Simulation summary

PdCs₂O₂ [Cmc2₁] was studied in LDA, where its theoretical bandgap energy equals 0.66 eV.
Within GGA-PBEsol, Ga₄N₂AsSb [P3m1] is found to have a theoretical bandgap energy of 0.00 eV.
AuAgSr₂O₄ [C2/m] was studied in CAM-B3LYP, where its theoretical bandgap energy equals 5.79 eV.
GeAs [C2/m] was studied in MS-B86bl, where its theoretical bandgap energy equals 0.00 eV. Measurements on GeAs (monoclinic layered, C2/m) find a band gap of 0.8 eV (single crystal, 77 K, scanning tunnelling spectroscopy).
Within HSE, IrMn₂B₂ [Cmmm] is found to have a theoretical bandgap energy of 0.00 eV.
Within LDA, Co₆AlP₄ [P-6m2] is found to have a theoretical bandgap energy of 0.00 eV.
Within HISS, Ga2Al3As4N [R3m] is found to have a theoretical bandgap energy of 0.50 eV.
Pd₂Lu₂Ge [Immm] was studied in r²SCAN, where its theoretical bandgap energy equals 0.00 eV.
Sn₂AgNi₂Pd [Cmmm] (+0.8% biaxial strain in the (100) plane) was studied in HSE, where its theoretical bandgap energy equals 0.00 eV.
Within optB88-vdW, InIr₂Sr₂Si [P4mm] is found to have a theoretical bandgap energy of 0.00 eV.
ZnSb₂Se [R3m] (on the lattice of ZnSb2Te) was studied in HSE06+D3(BJ), where its theoretical bandgap energy equals 0.18 eV.
Within HISS, GaCu₂AgO₄ [I-42m] is found to have a theoretical bandgap energy of 2.95 eV.
TiNbPd4 [Pmmm] was studied in GGA-PBEsol, where its theoretical bandgap energy equals 0.00 eV.
PbSn₂Si [I-42d] (+2% uniaxial strain along [110], other dimensions held) was studied in r²SCAN, where its theoretical bandgap energy equals 0.00 eV.
Within DD-RSH-CAM+SOC, Rb₂TeBr₆ [I4/m] is found to have a theoretical bandgap energy of 3.45 eV. In the lab, Rb2TeBr6 (Fm-3m) shows a band gap of 2.19 eV (experimental optical value tabulated in a review).
Within HSE, AuLa₂ [P-3m1] (on the lattice of La2Ir) is found to have a theoretical bandgap energy of 0.00 eV.